Simulation summary

## ordered HgS$_{0.6}$Se$_{0.4}$ [Cm, monoclinic], uniaxially strained by +0.8% along [010]
r²SCAN results
average volume per atom: 27.6 Å³/atom

## BaCaTaNbO6 [F-43m], +3% uniaxial strain along [001]
r2SCAN+SOC results
average volume per atom: 13.5 Å³/atom

## C$_6$F$_8$O$_4$ [P$\bar{1}$, triclinic], uniaxially strained by -1.5% along [100]
rVV10 results
average volume per atom: 11.8 Å³/atom

## ordered Ta$_8$Al$_{0.5}$Ga$_{0.5}$ [C2/m, monoclinic]
MACE-MPA-0 (machine-learned potential) results
average volume per atom: 17.9 Å³/atom

## Fe$_5$Co$_4$Ni [P4/m, tetragonal]
MACE-MPA-0 (machine-learned potential) results
average volume per atom: 11.7 Å³/atom

## AuZn$_2$Pb [P4/mmm, tetragonal]
PBEsol results
average volume per atom: 19.3 Å³/atom

## ZrNiGa [P6$_3$/mmc, hexagonal]
HISS+SOC results
average volume per atom: 15.8 Å³/atom

## tetragonal zinc phosphide
PBEsol results
average volume per atom: 17.9 Å³/atom
expt.: volume = 18.59 Å³/atom (diffraction)

## BaEr$_2$CoO$_5$ [Immm, orthorhombic]
rigid-ion Morse (force field) results
average volume per atom: 13.8 Å³/atom
expt.: volume = 13.67 Å³/atom (diffraction)

## Li4CaBi2 [R-3m]
PET-MAD-S 1.6 (machine-learned potential) results
average volume per atom: 23.2 Å³/atom

## C$_{14}$H$_{14}$N$_4$O$_6$ [P$\bar{1}$, triclinic], at 6 GPa
r2SCAN+D3(BJ) results
average volume per atom: 7.3 Å³/atom
expt.: C14H14N4O6 (P-1) at ambient pressure: volume = 8.87 Å³/atom (100 K, diffraction)

## Cr6Al2GaB6 [C2/m], +3% biaxial strain in the (100) plane
r²SCAN results
average volume per atom: 9.8 Å³/atom